Crystal, Symmetry, System, Method, Remark, Result, lab value
LiLaAu4Ge4, P4mm, -, MACE-MPA-0 (machine-learned potential), -, mean atomic volume 21.3 Å³/atom, -
high quartz (SiO2), -, -, PBE+D3(BJ), -, calculated smallest direct gap 5.841 eV, "SiO2 (P42/mnm): optical gap 8.75 eV (single crystal, 290 K, optical absorption threshold)"
Zr2Zn, "I4/mmm, no. 139", -, DFT-PBEsol, -, ΔEf -0.18 eV per atom, -
NiFe, "C2/m, no. 12", (100) in-plane biaxial strain of +0.75%, DFT-PBE, -, DOS near EF (about ±0.2 eV) 0.863 states/eV per atom; average vF 3.036 10⁵ m/s; spin polarization near the Fermi level -63.42 %; highest spin magnetic moment among all atomic sites 2.654 Bohr magnetons; elastic strain energy 1.354 meV atom⁻¹; mean in-plane stress (negative in compression) 2.727 GPa, "unstrained Fe0.5Ni0.5 (alloy, Fm-3m): ordered moment 2.54 μB (single crystal, for Fe, 300 K, disordered, neutron scattering)"
Mn2FeTe3, "R-3c, no. 167", at p = 8 GPa, DFT-PBE, -, DOS near EF (about ±0.4 eV) 0.984 states/eV per atom; spin polarization near the Fermi level -26.43 %; highest spin magnetic moment among all atomic sites 1.766 Bohr magnetons, -
double perovskite Ba2YNbO6, -, -, DFT-PBE, -, crystal density 5.967 g/cm³; mean distance to the closest neighbouring atom 2.231 angstrom; cell length a 8.504 angstrom; avg. NN distance at the Y site (6 neighbors) 2.245 angstrom, "density 6.11 g/cm³, a = 8.436 Å"
FeNiB2, Amm2, +1% uniaxial strain along [010], DFT-r2SCAN, -, DOS near EF (about ±0.2 eV) 0.263 states/eV per atom; average vF 4.609 10⁵ m/s; spin polarization near the Fermi level 17.50 %; highest spin magnetic moment among all atomic sites 1.487 Bohr magnetons, -
α-Ga2O3, "R-3c, no. 167", -2% axial strain in the [0001] direction, DFT (LDA), -, hole effective mass (harmonic mean over directions) 1.439 m_0, -
WO3, Pm-3m, -, DFT-PBEsol, -, mean atomic volume 13.8 Å³/atom, WO3 (P21/c): volume 13.24 Å³/atom (diffraction)
Rb2KFeF6, "Fm-3m, no. 225", -, WC, -, mean atomic volume 17.0 Å³/atom, "volume 17.44 Å³/atom (293 K, diffraction)"
GaAl2P3, I-4m2, on the lattice of GaAl2As3, PET-MAD-S 1.6 (machine-learned potential), -, Hill-averaged shear modulus GH 43.31 GPa; aggregate Young's modulus Y (VRH) 101.2 GPa; C11 114.3 GPa; C12 8.64 GPa; C13 29.78 GPa; C33 93.48 GPa, -
Ag4CuInSn2, "Pm, no. 6", (010) in-plane biaxial strain of -2%, TPSS, -, DOS near EF (about ±0.2 eV) 0.307 states/eV per atom, -
alpha-Si3N4, -, (0001) in-plane biaxial strain of -2%, HSE06@PBE, -, calculated E_gap 6.47 eV, "unstrained Si3N4 (P31c): optical gap 5.6 eV (powder, diffuse reflectance edge)"
Rb2Se5, P212121, -, PET-OMat-S (machine-learned potential), -, mean atomic volume 36.4 Å³/atom, volume 32.22 Å³/atom (diffraction)
Mg4SnSe4Te, "R3m, no. 160", -, vdW-DF-C09, -, conduction-band effective mass 0.26 m_0, -
InAlP2, P3m1, -, GW (G0W0 from PBE), -, calculated E_gap 2.14 eV, "Al0.5In0.5P (alloy, F-43m): smallest direct gap 2.61 eV (film, 6e+17 carriers per cm³, p-type cladding layer in laser structure, photoreflectance)"
In2YAl3N6, "Cm, no. 8", -, DFT (LDA), -, hole effective mass (harmonic mean over directions) 1.323 m_0, -
GaAs, -, -, revPBE+D3(BJ), -, calculated E_gap 0.62 eV, band gap 1.43 eV (bulk)
cubic SrHfO3, Pm-3m, -, DFT-r2SCAN, -, isotropic Poisson ratio (VRH) 0.246; polycrystalline longitudinal sound velocity 6.588 km/s; transverse wave speed cT in a polycrystalline solid 3.822 km/s; Debye temperature from elastic constants 525.9 K, "SrHfO3 (orthorhombic perovskite, Pnma): longitudinal speed of sound 6118 m/s (ceramic, 298 K, 91% dense, ultrasonic pulse-echo), transverse speed of sound 3531 m/s (ceramic, 298 K, 91% dense, ultrasonic pulse-echo), Debye temperature 490 K (ceramic, from elastic constants, 91% dense, ultrasonic pulse-echo)"
ordered InAl0.5Ga0.5O3, "R-3, no. 148", at p = 15 GPa, rev-vdW-DF2, -, calculated E_gap 2.02 eV, -
ordered BaZr0.5Ti0.5O3, "Fm-3m, no. 225", +0.5% axial strain in the [001] direction, PET-MAD-S 1.6 (machine-learned potential), -, elastic strain energy 0.288 meV atom⁻¹; applied uniaxial stress (σ > 0 for tension) 1.313 GPa, -
BiNbBr8, C2/m, -, DFT (LDA), -, calculated E_gap 0.39 eV, -
In2Ga3AlAs6, "Cm, no. 8", -2% axial strain in the [100] direction, DFT-PBEsol, -, mean atomic volume 24.2 Å³/atom, -
YCrGe3, "P6_3/mmc, no. 194", -, WC, -, ΔEf -0.42 eV per atom, -
ordered Ba0.5Sr0.5Cd2Sb2, "P2/m, no. 10", -, PET-OMat-S (machine-learned potential), -, ΔEf -0.52 eV per atom, -
Li6CoBi2, P-62m, -, PET-OMat-S (machine-learned potential), -, ΔEf -0.10 eV per atom, -
Ti3HfCN3, "R3m, no. 160", (0001) in-plane biaxial strain of +4.5%, DFT-r2SCAN, -, mean atomic volume 10.9 Å³/atom, -
Nb3Mo5N8, "Cm, no. 8", +1.6% axial strain in the [100] direction, DFT-PBE, -, elastic strain energy 3.108 meV atom⁻¹; applied uniaxial stress (σ > 0 for tension) 5.693 GPa, -
ordered InAs0.5Sb0.5, "R-3m, no. 166", (10-10) in-plane biaxial strain of +2%, PET-OMAD-S (machine-learned potential), -, mean atomic volume 25.3 Å³/atom, -
ordered Cr4Ge0.5Si6.5, "Cm, no. 8", -, DFT-PBE, -, mean atomic volume 12.9 Å³/atom, -
LuGaAl2O6, "R3, no. 146", -, MACE-MPA-0 (machine-learned potential), -, mean atomic volume 10.1 Å³/atom, -
Al8BC5, "R-3m, no. 166", -, DFT-PBE, doubtful: it includes the strain energy of another functional's geometry, ΔEf -0.07 eV per atom, -